DFT results

compound	symmetry	system	functional	remark	result	expt.
Cs₄Pb₃GeBr₁₂	Im-3m	-	r2SCAN meta-GGA	-	formation energy -1.52 eV atom⁻¹	-
Sr₃Fe₂O₅Br₂	I4/mmm	biaxially strained by +1.5% in the (001) plane	PBE+D3(BJ)	not the ground state	electronic DOS in a window of about ±0.4 eV centered on the Fermi energy 0.330 states/eV per atom; spin polarization ratio near the Fermi energy -23.11 %; maximum local spin moment 3.061 μ_B; strain energy E_s 3.691 meV atom⁻¹; average in-plane stress (σ_xx + σ_yy)/2 (tensile > 0) 2.349 GPa	unstrained Sr3Fe2O5Br2 (I4/mmm): ordered moment 4.08 μB (for Fe, 4 K, neutron powder diffraction)
Li₂AgAl	F-43m	-	PBEsol+D3(BJ)	-	electronic DOS in a window of about ±0.2 eV centered on the Fermi energy 0.306 states/eV per atom; average Fermi velocity 10.21 10⁵ m/s	-
La₂Si₂O₇	Fd-3m	uniaxial ε_[001] = -2.4%, ε_⊥ = 0	DFT (PBE)	-	mean nearest-neighbour (NN) spacing 1.958 Å; distance from lanthanum to the closest atom in its first coordination shell 2.163 Å; longest La–X distance (X = first-shell neighbor) 2.163 Å	-
MgCuO2	Pmc21	-	DFT (PBEsol)	-	net magnetization 0.25 Bohr magnetons per atom	-
NiPd	R-3m	using the NiFe cell parameters	DFT-LDA	-	net magnetization 0.40 Bohr magnetons per atom	-
α-CsPbCl₃	-	biaxially strained by -0.8% in the (111) plane	PET-OMat-S (machine-learned potential)	-	mean atomic volume 37.5 Å^3/atom	unstrained CsPbCl3 (Pm-3m): volume 35.22 Å³/atom (diffraction)
Cd₅S₂Se₂Te	I-4m2	-4.5% strain applied along the [001] axis	DFT (PBEsol)	-	lowest ω_opt(Γ) (< 0 if imaginary) 29.62 cm^-1	-
Ca₂Si	P6₃/mmc	-	DFT (PBEsol)	-	mean atomic volume 25.2 Å^3/atom	-
NbW₂Ta	P2/m	biaxially strained by -0.8% in the (001) plane	DFT (PBE)	-	mean atomic volume 16.9 Å^3/atom	-
Sr₂TiNbO₆	P4/mmm	-	DFT-LDA	-	electronic DOS in a window of about ±0.2 eV centered on the Fermi energy 0.198 states/eV per atom	-
InPS₄	I-4	-	TPSS	-	harmonic mean of the directional hole effective masses 0.944 m0	-
In₂GaAlN₄	P3m1	-	DFT (PBE)	-	theoretical minimum direct energy gap 0.418 eV	-
Mn₉InGa₂	P-62m	biaxially strained by -1% in the (0001) plane	DFT-LDA	-	electronic DOS in a window of about ±0.4 eV centered on the Fermi energy 1.138 states/eV per atom; spin polarization ratio near the Fermi energy -10.63 %; maximum local spin moment 0.692 μ_B	-
B2 TiRu	-	-	rSCAN	-	electronic DOS in a window of about ±0.2 eV centered on the Fermi energy 0.229 states/eV per atom; average Fermi velocity 7.331 10⁵ m/s	-
Sr₂GaTaO₆	I4/m	biaxially strained by +1% in the (001) plane	DFT (PBE)	-	static ε_r 35.4	unstrained Sr2GaTaO6 (phase not stated): static permittivity 27 (ceramic, microwave frequency)
SnAsGe₂	Pmm2	-	DFT (PBEsol)	-	electronic DOS in a window of about ±0.2 eV centered on the Fermi energy 0.392 states/eV per atom; average Fermi velocity 9.606 10⁵ m/s	-
Cd₂SnGeO₆	R3	biaxially strained by -1% in the (0001) plane	DFT (PBE)	-	out-of-plane strain normal to (0001) 0.999 %	-
ThAu₂Al₂	P4/nmm	biaxially strained by -1.5% in the (110) plane	r2SCAN meta-GGA	without LO-TO splitting	top zone-centre optical mode 349 cm^-1	-
SiGe₇	P-43m	biaxially strained by +1% in the (110) plane	DFT (PBEsol)	-	strain energy E_s 2.212 meV atom⁻¹; average in-plane stress (σ_xx + σ_yy)/2 (tensile > 0) 1.605 GPa	-
FeInF₅	Cmcm	-	PBE+U	-	a-axis lattice constant 4.036 Å; length of lattice vector b 10.57 Å; unit-cell edge length c 10.29 Å	-
K4ClBr3	Cmmm	-	HSE06@PBE	-	theoretical minimum direct energy gap 5.127 eV	-
WReTe₄	P-6m2	-	rev-vdW-DF2	-	electronic DOS in a window of about ±0.2 eV centered on the Fermi energy 0.586 states/eV per atom	-
Hf₃NbO₈	P-4m2	biaxially strained by -1% in the (001) plane	DFT (PBE)	doubtful	strain energy E_s 3.911 meV atom⁻¹	-